Computed values

According to hybrid DFT (HSE06), Ba2HFCl2 [P-4m2] has a theoretical direct gap Eg,dir of 5.109 eV.
In the lab, Al2Se3 (defect wurtzite, P63mc) shows a band gap of 3.1 eV (300 K). At the HISS level, aluminium selenide [Imm2] shows a theoretical direct gap Eg,dir of 2.794 eV.
At the HLE16 level, MoW2N6 [C222] (1.5 GPa) shows a theoretical direct gap Eg,dir of 0.639 eV.
At the DD-RSH-CAM level, PdTeO4 [C2/c] shows a theoretical direct gap Eg,dir of 2.771 eV.
According to evGW0@r2SCAN, KCaI2Br [P1] (biaxial ε∥ = +2%, (001) plane) has a theoretical direct gap Eg,dir of 6.490 eV.
In the lab, HfO2 (monoclinic, P21/c) at ambient pressure shows a smallest direct gap of 5.61 eV (powder, 300 K, diffuse reflectance). At the r2SCAN0 level, anatase hafnia [I41/amd] (6 GPa) shows a theoretical direct gap Eg,dir of 7.630 eV.
At the PBEsol0 level, NH4At [Imm2] shows a theoretical direct gap Eg,dir of 4.448 eV.
Experimentally, YN (Fm-3m) has a smallest direct gap of 1.45 eV (powder, optical absorption edge). At the hybrid DFT (HSE06) level, YN [P63/mmc] shows a theoretical direct gap Eg,dir of 2.009 eV.
According to sX-LDA, CuF3 [P6322] (-3% biaxial strain in the (10-10) plane) has a theoretical direct gap Eg,dir of 0.463 eV.
Experimentally, ZnSe (F-43m) has a band gap of 2.7 eV (bulk). At the hybrid DFT (HSE06) level, zinc(II) selenide [R3m] shows a theoretical direct gap Eg,dir of 2.464 eV.
According to hybrid DFT (HSE06), Ca4SeTe3 [Cmmm] has a theoretical direct gap Eg,dir of 2.329 eV.
At the hybrid DFT (HSE06) level, KSnP [R3m] shows a theoretical direct gap Eg,dir of 1.548 eV and an orientationally averaged effective hole mass (harmonic average) of 0.431 m0.
At the DSH level, Cs2AgGaCl6 [Fm-3m] shows a theoretical direct gap Eg,dir of 3.873 eV.
At the rVV10 level, BiAsSe3 [R3m] (1 GPa) shows a theoretical direct gap Eg,dir of 0.232 eV.
According to HLE17, GaAl2P3 [Imm2] (uniaxial strain ε = -1% along [100]) has a theoretical direct gap Eg,dir of 2.944 eV.
According to DFT (PBEsol), MgZn2In2O6 [R3m] has a theoretical direct gap Eg,dir of 1.037 eV.
According to HISS, InGa2BAs4 [R3m] (remark: doubtful) has a theoretical direct gap Eg,dir of 0.397 eV.
According to PBE0-1/3, CuInSnTe3Se [P1] has a theoretical direct gap Eg,dir of 2.436 eV.
At the hybrid DFT (HSE06) level, Ag5AlF8 [C2/m] shows a theoretical direct gap Eg,dir of 2.406 eV.
At the HSE06+D3 level, PNO2F6 [C2/m] shows a theoretical direct gap Eg,dir of 5.753 eV.
According to r2SCAN+rVV10, AgIn2AsS2 [I-4m2] (2 GPa) has a theoretical direct gap Eg,dir of 0.297 eV.
According to mBJ, Na2SrMgBi2 [P-4m2] has a theoretical direct gap Eg,dir of 0.996 eV.
According to TASK, KMgAuSe2 [P2/c] has a theoretical direct gap Eg,dir of 3.704 eV.
Experimentally, CuCNS (rhombohedral beta-CuCNS, R3m) has a smallest direct gap of 3.84 eV (film, UV-vis absorption). At the evGW0@r2SCAN level, 3R beta-CuCNS [R3m] shows a theoretical direct gap Eg,dir of 3.594 eV.
According to hybrid DFT (HSE06), InAl3As4 [P3m1] has a theoretical direct gap Eg,dir of 1.833 eV.
At the hybrid DFT (HSE06) level, SrSnBr6 [Fm-3m] shows a theoretical direct gap Eg,dir of 1.943 eV.
At the hybrid DFT (HSE06) level, Sn2HfSiO8 [C2/m] shows a theoretical direct gap Eg,dir of 4.282 eV.
When unstrained Ga2S3 (Cc) is measured, the band gap is 3.2 eV. At the DFT (PBEsol) level, gallium sesquisulfide [Imm2] (under biaxial strain of +1% in the (001) plane, other dimensions fixed) shows a theoretical direct gap Eg,dir of 1.468 eV.
At the hybrid DFT (HSE06) level, InAl3P2As2 [P-4m2] shows a theoretical direct gap Eg,dir of 2.043 eV.
According to HISS, CaClI [C2/m] (uniaxial strain ε = -3% along [001]) has a theoretical direct gap Eg,dir of 5.840 eV.
In the lab, BaO (NaCl type, Fm-3m) shows a smallest direct gap of 3.98 eV (single crystal, 2 K, direct gap at X point). According to HISS+SOC, barium monoxide [P63/m] has a theoretical direct gap Eg,dir of 3.131 eV.
When unstrained CaF2 (Fm-3m) is measured, the smallest direct gap is 12.1 eV (far-UV reflectance). At the DD-r2SCANH level, calcium fluoride [Fm-3m] (sheared by +3.38% between the [110] and [001] axes) shows a theoretical direct gap Eg,dir of 13.01 eV.